Computed values

Crystal  Symmetry  Case  Method  Remark  Theoretical minimum direct energy gap [eV]  measured
6H-SiC  P6$_{3}$mc, no. 186  initial symmetry P63mc  GW (G₀W₀@PBE)  -  4.093  SiC (cubic, F-43m): smallest direct gap 6.0 eV (300 K)
cubic Ba$_{2}$AlTaO$_{6}$ (barium aluminum tantalum oxide)  Fm$\bar{3}$m, no. 225  -  HSE06  -  5.205  -
rhombohedral ZnCdSeTe  R3m, no. 160  biaxially strained by -0.8% in the (0001) plane  HSE06@PBE  -  1.381  -
trigonal MgHgZn$_{2}$S$_{4}$ (magnesium mercury zinc sulfide)  P3m1, no. 156  -  HSE06@PBE  -  1.867  -
rhombohedral GeSi$_{6}$C$_{7}$  R3m, no. 160  +1% strain along the [11$\bar{2}$0] axis, no transverse cell relaxation  HSE06+D3(BJ)  -  4.084  -
wurtzite CdTe  -  -  r2SCAN+D3(BJ)  -  1.284  CdTe (wurtzite, P63mc): band gap 1.53 eV (nanostructure, micro-photoluminescence)
monoclinic Al$_{2}$TaNbO$_{8}$ (aluminum tantalum niobium oxide)  Cm, no. 8  +1.5% equibiaxial strain in (001), other strain components zero  HSE06@PBE  -  5.778  -
tetragonal ScAlN$_{2}$ (scandium aluminum nitride)  P4/mmm, no. 123  -  LDA  -  0.623  -
rock-salt BN  -  -  HSE06@PBE  -  7.330  BN (hexagonal (h-BN), P63/mmc): smallest direct gap 6.4 eV (film, 300 K, photocurrent spectroscopy)
monoclinic InAlSe$_{3}$ (indium aluminum selenide)  C2/m, no. 12  +1.5% uniaxial strain parallel to [100]  PBE  doubtful: the gap is so narrow that the bands may be crossed or inverted  0.119  -
tetragonal KYTi$_{2}$O$_{6}$ (potassium yttrium titanium oxide)  P4/mmm, no. 123  pressure: 3 GPa  AM05  -  2.021  -
monoclinic Pb$_{2}$ZrSnO$_{6}$ (lead zirconium tin oxide)  Cm, no. 8  biaxially strained by +2.4% in the (001) plane  LAK  -  3.203  -
rock-salt CsCl  -  -  GW (G₀W₀@PBE)  -  7.608  CsCl (CsCl type, Pm-3m): band gap 8.3 eV (mostly low-temperature values)
1T-SnSe$_{2}$  P$\bar{3}$m1, no. 164  -  B3PW91  -  1.845  smallest direct gap 1.62 eV (CdI2 type (C6), direct transition, optical absorption)
zinc-blende GaP  F-43m  -  HSEsol  -  2.723  smallest direct gap 2.77 eV (298 K, spectroscopic ellipsometry)
tetragonal perovskite TiBaO$_{3}$  -  -  GW (G₀W₀@PBE)  -  3.712  smallest direct gap 3.05 eV (298 K, optical absorption)